Computed values

monoclinic Pb2MgSnSe4 [P2/m] (uniaxial [010] strain of +2.25%, laterally clamped) was studied in r²SCAN+rVV10+SOC, where its calculated minimum direct band gap equals 0.205 eV. trigonal GaAl2P3 [P3m1] was studied in WC, where its calculated minimum direct band gap equals 1.991 eV. monoclinic In2Al3GaAs4P2 [Cm] was studied in N12, where its calculated minimum direct band gap equals 0.732 eV. Within DFT-r2SCAN, MgHg2Zn2S5 [Imm2] is found to have a calculated minimum direct band gap of 1.101 eV. Within DFT-HSE06, alpha-vanadia [Pmmn] (+1.5% (100) biaxial strain) is found to have a calculated minimum direct band gap of 3.769 eV. When unstrained V2O5 (Pmmn) is measured, the smallest direct gap is 2.3 eV (powder, diffuse reflectance). Within DFT-HSE06, trigonal KNaCu2Se2 [P-3m1] (-1% (0001) biaxial strain) is found to have a calculated minimum direct band gap of 1.223 eV, an E_strained − E_unstrained of 2.012 meV atom⁻¹ and an avg. in-plane stress (+ = tension) of -1.468 GPa. cubic caesium cadmium chloride was studied in GW (G₀W₀@LDA), where its calculated minimum direct band gap equals 4.270 eV. Measurements on CsCdCl3 (P63/mmc) find an optical gap of 4.75 eV (optical absorption). Within HSE06+D3(BJ), orthorhombic arsenic(III) fluoride (AsF3) [Pna21] is found to have a calculated minimum direct band gap of 6.874 eV. hexagonal ThTlInF6 [P-6] (+3% (0001) biaxial strain) was studied in LAK, where its calculated minimum direct band gap equals 2.763 eV. LuInSe2 [R3m] (+1% biaxial strain in the (0001) plane) was studied in HISS, where its calculated minimum direct band gap equals 2.351 eV, its E_strained − E_unstrained equals 1.419 meV atom⁻¹ and its avg. in-plane stress (+ = tension) equals 0.810 GPa. Within DFT (LDA), chalcostibite copper antimony disulfide is found to have a calculated minimum direct band gap of 0.726 eV. Experiment gives it a smallest direct gap of 1.45 eV (powder, diffuse reflectance). tetragonal SnMgSSe [P-4m2] was studied in GW (G₀W₀@r²SCAN), where its calculated minimum direct band gap equals 1.147 eV. Within DFT-HSE06, tetragonal Cs2PdH4 [I4/mmm] is found to have a calculated minimum direct band gap of 3.804 eV. Within MS1, AlBiO3 [C2/m] is found to have a calculated minimum direct band gap of 3.034 eV. Within SCAN+rVV10, BiSBr [P21/m] (-0.8% biaxial strain in the (100) plane) is found to have a calculated minimum direct band gap of 1.892 eV. Experiment gives BiSBr (Pnma) a smallest direct gap of 2.03 eV (film, photothermal deflection spectroscopy). tetragonal Ba2LaNbO6 [I4/m] (+1.6% uniaxial strain parallel to [100]) was studied in DFT-HSE06, where its calculated minimum direct band gap equals 4.668 eV, its E_strained − E_unstrained equals 1.609 meV atom⁻¹ and its σ (uniaxial, tension positive) equals 2.009 GPa.